DFT results

PBEsol predicts that AgInAsCl [I212121] has a volume of 27.2 Å³/atom.
PBE gives MnO2 [P42nm] (at 8 GPa) a volume of 9.1 Å³/atom. When MnO2 (P42/mnm) at ambient pressure is measured, the volume is 9.30 Å³/atom (diffraction).
LDA gives ordered Mg0.5Zn0.5S [P4/mmm] a volume of 16.4 Å³/atom.
PET-OMat-S (machine-learned potential) gives KLaBiTaO6 [P4mm] (remark: doubtful: this method may have relaxed the cell to another structure than the given one) a volume of 16.2 Å³/atom.
PET-MAD-S 1.6 (machine-learned potential) gives ScZrMo4 [F-43m] (at 10 GPa) a volume of 17.1 Å³/atom.
MACE-MPA-0 (machine-learned potential) predicts that ordered W0.375Mo0.625N [P-6m2] (-1.5% biaxial strain in the (0001) plane) has a volume of 9.7 Å³/atom.
PET-MAD-S 1.6 (machine-learned potential) predicts that ordered Ba0.5Sr0.5TaO3 [P4/mmm] has a volume of 13.3 Å³/atom.
LDA predicts that Cs2ScTlCl6 [Fm-3m] has a volume of 30.8 Å³/atom.
PET-MAD-S 1.6 (machine-learned potential) gives 312 MAX phase Ti3C2Ge a volume of 12.3 Å³/atom.
PET-OMat-S (machine-learned potential) gives WMoN2 [P-3m1] (+2.4% biaxial strain in the (0001) plane) a volume of 10.5 Å³/atom.
revPBE gives Sn2CGe [P-4m2] a volume of 23.0 Å³/atom.
r2SCAN gives PtNi3GeSi3 [Pm] (-1.5% uniaxial strain along [001]) a volume of 13.0 Å³/atom.
PBEsol gives LaKO2 [P63/mmc] a volume of 21.7 Å³/atom. Experiment gives LaKO2 (R-3m) a volume of 18.49 Å³/atom (diffraction).
PBE+U gives K2MnV4O13 [I4mm] a volume of 16.6 Å³/atom.
PBEsol gives TaC [F-43m] a volume of 13.8 Å³/atom. In experiments on TaC (Fm-3m), the volume is 11.04 Å³/atom (diffraction).
PBEsol predicts that cubic BaTiO3 [Pm-3m] (+1% uniaxial strain along [111]) has a volume of 12.7 Å³/atom. In the lab, unstrained BaTiO3 (Pm-3m) shows a volume of 12.89 Å³/atom (diffraction).
PBE predicts that La2LuAl3O9 [Cmmm] has a volume of 10.7 Å³/atom.
rigid-ion Morse (force field) gives SnSiO4 [P21] (+3.6% uniaxial strain along [100]) (remark: doubtful: it relaxed to a cell whose proportions differ from the given one's by over 8%) a volume of 15.1 Å³/atom.
PBE gives HfZrTi2N4 [R3m] (+2% biaxial strain in the (0001) plane) a volume of 11.0 Å³/atom.
PET-OMAD-S (machine-learned potential) gives Nb6AlAs [Pm-3] a volume of 16.8 Å³/atom.
PBE+U predicts that GdRu4Sb12 [Im-3] has a volume of 24.3 Å³/atom.
PBE predicts that TaNb2C3 [Immm] (-2.4% biaxial strain in the (100) plane) has a volume of 10.9 Å³/atom.
PBE predicts that Heusler MnRh2Ge has a volume of 14.0 Å³/atom.
MACE-MPA-0 (machine-learned potential) predicts that GdPtHgMg [F-43m] (at 4.5 GPa) has a volume of 20.4 Å³/atom.